Calculated properties

Ge3O4F4 (Pm)
functional: r2SCAN+rVV10
calculated minimum vertical gap between the valence and conduction bands: 3.24 eV

orthorhombic BaSrTa2O7 (#71)
functional: DFT (r2SCAN)
mean atomic volume: 14.4 A^3/atom
expt.: volume 14.35 Å³/atom (diffraction)

cubic Rb2MnBr6 (#225)
functional: DFT (r2SCAN)
formation enthalpy: -1.39 eV/atom

U3As4 (R-3m)
functional: DFT-PBE
calculated VBM–CBM gap: 0.00 eV
expt.: U3As4 (I-43d): band gap 0 eV (a metal, no gap)

Ti5NiSb3 (P63/mcm)
functional: DFT (r2SCAN)
mean atomic volume: 17.3 A^3/atom

Gd2Pd2Pb (P4/mbm)
functional: DFT (r2SCAN)
magnetic moment per atom: 0.00 μB/atom

VMnB4 (P-6m2)
functional: DFT (r2SCAN)
ρ: 5.03 g cm⁻³
energy relative to competing phases: 314 meV/atom
cohesive energy per atom: 5.70 eV/atom
total DOS at the Fermi energy: 0.35 per eV per atom

monoclinic SrPbAu4S4 (#5)
functional: optB86b-vdW
ρ: 8.37 g cm⁻³
energy relative to competing phases: 31 meV/atom

trigonal Sr3Pb2Ta4O15 (#165)
functional: hybrid DFT (HSE06)
calculated minimum vertical gap between the valence and conduction bands: 4.45 eV
calculated electronic band gap E_g with SOC included: 4.17 eV
ρ: 8.48 g cm⁻³
energy relative to competing phases: 36 meV/atom

Sr6La2NiC (P-3m1), no spin
functional: DFT (r2SCAN)
calculated VBM–CBM gap: 0.00 eV

tetragonal CaCoN (#123)
functional: DFT (r2SCAN)
formation enthalpy: -0.69 eV/atom

monoclinic ordered ZrI0.5Br1.5 (#11), start: r²SCAN
functional: G0W0@r2SCAN
minimum direct band gap E_g (G0W0 on r2SCAN): 0.99 eV
offset of the smallest direct gap above the band gap in G0W0 starting from r2SCAN: 0.03 eV

tetragonal NaMn2SbTe (#109)
functional: r2SCAN+rVV10
largest site-resolved magnetic moment: 4.15 Bohr magnetons
magnetisation μ_0M: 0.00 T
energy of the lowest non-ferromagnetic order relative to the ferromagnetic state: -357 meV per magnetic atom

Lu2ScTe3 (R-3)
functional: DFT (r2SCAN)
bulk modulus B_0: 66 GPa

hexagonal CaZn2N2 (#194)
functional: DD-RSH-CAM with spin-orbit coupling
calculated VBM–CBM gap: 1.76 eV
expt.: CaZn2N2 (trigonal, isostructural to CaMg2N2, P-3m1): band gap 1.92 eV (ceramic, 300 K, photoluminescence)

rhombohedral LiSbF6 (lithium hexafluoroantimonate(V)) (#148)
functional: r2SCAN+rVV10
ρ: 4.18 g cm⁻³
energy relative to competing phases: -149 meV/atom
cohesive energy per atom: 3.99 eV/atom